rhombohedral BiFe2O6Sc (space group R3)
functional: SevenNet-l3i5 (machine-learned potential)
average volume per atom: 12.1 Å3/atom

MoSTe (space group R3m)
functional: DFT (LDA)
average volume per atom: 20.3 Å3/atom

orthorhombic O2SnZn (space group Cmc2_1)
functional: DFT (LDA)
average volume per atom: 13.0 Å3/atom

monoclinic GeSiW (space group Pm), -1% equibiaxial strain in (001)
functional: DFT-PBE
average volume per atom: 14.3 Å3/atom

orthorhombic CaO6Sn2Sr (space group Imm2)
functional: DFT (LDA)
average volume per atom: 12.6 Å3/atom

trigonal disodium selenite (space group P321), +2.25% equibiaxial strain in (0001)
functional: DFT-PBEsol
average volume per atom: 14.7 Å3/atom
expt.: unstrained Na2SeO3 (P21/c): volume = 14.03 Å³/atom (293 K, diffraction)

CaOsS3 (space group Pnma)
functional: MACE-MPA-0 (machine-learned potential)
average volume per atom: 18.5 Å3/atom

HfZrW2N4O4 (space group Cm)
functional: DFT-PBEsol
average volume per atom: 13.8 Å3/atom